Computed values

Within PBE0@PBE, Ba2SrZr2SnO9 (P3m1) (-2% biaxial strain in the (0001) plane) is found to have a computed min. direct gap of 6.696 eV.

C1 Ge7 Si8 (C2) was studied in LDA, where its directional harmonic mean hole mass ⟨1/m$_{h}$*⟩⁻¹ equals 0.219 mₑ.

Within PBEsol+D3(BJ), B2 N1 P1 (P$\bar{6}$m2) is found to have a computed energy gap of 0.44 eV.

Within PBE, WMoCSi (Pmm2) is found to have a unit-cell edge length a of 2.943 Å, a unit-cell parameter b of 3.060 Å, a unit-cell edge length c of 5.772 Å, a ρ of 10.22 g cm⁻³, an average distance from each atom to its closest neighbor of 2.290 Å and a shortest Mo–neighbor distance in the first coordination shell of 2.211 Å.

Within HSE06@PBE, LuGaYN3 (Imm2) (at 3 GPa) is found to have a computed min. direct gap of 2.646 eV.

Pd$_{3}$Pt$_{5}$ intermetallic (I4/mmm) was studied in EAM (force field), where its cell volume per atom equals 14.8 Å³/atom.

Within MACE-MPA-0 (machine-learned potential), Pb4Mg2Se4TeS (Amm2) is found to have a cell volume per atom of 28.2 Å³/atom.

Within r2SCAN, ordered AlP$_{0.6}$As$_{0.4}$ (I$\bar{4}$m2) is found to have a unit-cell edge length a of 3.932 Å, a unit-cell edge length c of 27.76 Å, a ρ of 2.923 g cm⁻³, an average distance from each atom to its closest neighbor of 2.401 Å, a shortest Al–neighbor distance in the first coordination shell of 2.384 Å and a longest Al bond length in the first coordination shell of 2.440 Å.

Within PET-OMat-S (machine-learned potential), CuSiP2 (I-42d) is found to have a cell volume per atom of 18.0 Å³/atom.

t-hafnium(IV) oxide (-1.5% uniaxial strain along [001]) was studied in r2SCAN, where its computed min. direct gap equals 4.748 eV. Measurements on unstrained HfO2 (monoclinic, P21/c) find a smallest direct gap of 5.61 eV (powder, 300 K, diffuse reflectance).

wurtzite zinc monoselenide (+1.2% biaxial strain in the (10-10) plane) was studied in PBE, where its unit-cell edge length c equals 6.732 Å, its ρ equals 4.999 g cm⁻³, its average distance from each atom to its closest neighbor equals 2.486 Å, its shortest Se–neighbor distance in the first coordination shell equals 2.486 Å, its longest Se bond length in the first coordination shell equals 2.510 Å and its strain component in the direction normal to (10$\bar{1}$0) equals -0.905 %. Measurements on unstrained ZnSe (P63mc) find a = 3.98, c = 6.53 Å (diffraction). Measurements on unstrained ZnSe (wurtzite, P63mc) find a density of 5.28 g/cm³.

Within MACE-MPA-0 (machine-learned potential), Ge1 O6 Pb1 Si1 (P2) is found to have a cell volume per atom of 17.8 Å³/atom.